Simulation summary

GaIn2PAs2 (Cm, No. 8) (uniaxial strain ∥ [001]: +1%) was studied in PBEsol, where its longest center-to-vertex distance in the As coordination polyhedron equals 2.659 Å and its avg. transverse strain ε_T equals -0.266 %.

In the lab, SmO (Fm-3m) shows a = 4.943 Å (powder). Within PBEsol, NaCl-type SmO is found to have a unit cell dimension a of 4.944 Å, a crystallographic density D_x of 9.146 g/cm³ and an average nearest-neighbor distance of 2.472 Å.

Within PET-OMat-S (machine-learned potential), Hf2MoCN2 (P3m1) (-0.5% biaxial strain in the (0001) plane) is found to have an average volume per atom of 11.4 A^3/atom.

Within SCAN, zirconium nitride (P-6m2, No. 187) (remark: doubtful: it includes the strain energy of another functional's geometry) is found to have a ΔE relative to P63/mmc of 359.9 meV per atom.